Simulation summary

compound, space group, system, functional, computed bandgap energy [eV], experiment
ZnNaAsO₄, "I-4, No. 82", -2% uniaxial strain parallel to [100], HSE06, 5.0, -
MgZn2O3, P3m1, -, HSE06, 2.8, "MgZn2O3 (alloy, P63mc): band gap 3.99 eV (film, optical transmission)"
AlSb, "P4₂/mnm, No. 136", -0.5% uniaxial strain parallel to [110], PBEsol, 0.7, "unstrained AlSb (phase not stated): band gap 1.6 eV (indirect, conduction minimum near X)"
ordered Si₂.₅Ge₁.₅C, "Cm, No. 8", -, r2SCAN+rVV10, 0.0, -